Formula	Space group	System	Method	Remark	Result	measured
mullite-type BiMn2O5	-	-	AM05, Reuss's bound, as under hydrostatic pressure	-	bulk modulus K 143 GPa	bulk modulus 138 GPa (synchrotron powder XRD in diamond anvil cell)
Ba2YCu3O7	Pmmm	-	r2SCAN, harmonic	without LO-TO splitting	highest-frequency Γ mode without LO–TO splitting 576 cm⁻¹	-
TlCl	Pm-3m	structure from r2SCAN with the rVV10 vdW correction	G0W0@r2SCAN	-	calculated min. direct gap 3.64 eV	smallest direct gap 3.42 eV
Cu2MnIn	Fm-3m	-	SCAN	-	a-axis length 6.146 Å	a = 6.21 Å (L2_1 Heusler)
A15 Nb3Ir	-	-	r2SCAN+rVV10	-	total magnetic moment per atom 0.0 Bohr magnetons per atom	-
rutile MnF2	-	-	optB86b-vdW	-	bulk modulus K 91 GPa	bulk modulus 88.3 GPa (single crystal, Voigt-Reuss-Hill average of measured single-crystal constants)
ErAu	Pm-3m	-	MS2	-	a-axis length 3.510 Å	a = 3.527 Å (diffraction)
Sr2CuO2Cl2	I4/mmm	-	HSEsol	in its own antiferromagnetic order	total magnetic moment per atom 0.0 Bohr magnetons per atom	-
BaAl4Se7	Pc	-	HSE06+D3	-	calculated min. direct gap 3.32 eV	-
chalcopyrite MnGeAs2	-	-	PBE+U	-	spin magnetic moment of Mn 4.37 μ_B	-
Ga4SnSe7	Pc	-	r2SCAN+D3	D3 may have made this false	V/N 26 A^3/atom	volume 26.25 Å³/atom (293 K, diffraction)
Ga2Sn2S5	Pna21	-	r2SCAN+rVV10	-	a-axis length 12.406 Å; length of lattice vector b 6.248 Å; unit-cell edge length c 10.877 Å	a = 12.41, b = 6.22, c = 10.88 Å (diffraction, on the paper's own axes)
calcite-type MnCO3	-	-	r2SCAN, Reuss's bound, as under hydrostatic pressure	-	bulk modulus K 105 GPa	bulk modulus 108 GPa (compression equation of state)
Pb4FeSb6S14	P21/c	-	PBE	in its own antiferromagnetic order	total magnetic moment per atom 0.0 Bohr magnetons per atom	-
γ-CuI	F-43m	-	r2SCAN+rVV10	of the electrons alone, at long wavelengths	refractive index n 2.40; n_max − n_min 0.000	refractive index 2.346 (at 589 nm, 298 K)
SeO2	P42/mbc	-	PBEsol	-	formation energy -0.8 eV atom⁻¹	formation enthalpy -225 kJ/mol (298 K)
Ba2YInSe5	Cmc21	-	PBEsol	-	calculated band gap 1.1 eV	band gap 2.31 eV (powder, diffuse reflectance)
alpha-Ti2O3	-	-	r2SCAN	-	aggregate shear modulus 96.7 GPa; isotropic Young's modulus 255 GPa; Poisson's ratio of a randomly oriented polycrystal 0.316; single-crystal elastic constant C11 357 GPa; single-crystal elastic constant C12 159 GPa; single-crystal elastic constant C13 183 GPa	shear modulus 94.5 GPa, Poisson's ratio 0.302 (α-Al2O3 type, 296 K, Hill average of single-crystal constants, ultrasonic pulse)
1T-VSe2	P-3m1	-	PBE+D3	-	a-axis length 3.296 Å; unit-cell edge length c 5.992 Å	a = 3.36 Å (CdI2 type)
CsCl-type NH4Cl	P-43m	-	vdW-DF3-opt2	-	calculated min. direct gap 5.07 eV	-
orthorhombic LaScO3	Pnma	on the r2SCAN structure	DD-RSH-CAM with spin-orbit coupling	-	calculated min. direct gap 7.19 eV	band gap 6.0 eV (onset of optical conductivity)
Heusler Mn2VGa	-	-	PBE+D3	-	V/N 12 A^3/atom	volume 14.15 Å³/atom (diffraction)
CdCl2-type NiI2	R-3m	-	revPBE	it relaxed far from the starting structure	spin magnetic moment of Ni 1.30 μ_B	ordered moment 1.6 μB (for Ni, at 4.2 K)
inverse spinel NiFe2O4	Imma	-	revPBE	the same as without the splitting, since it is a metal in revPBE	NAC-corrected ω_max at Γ 584 cm⁻¹	-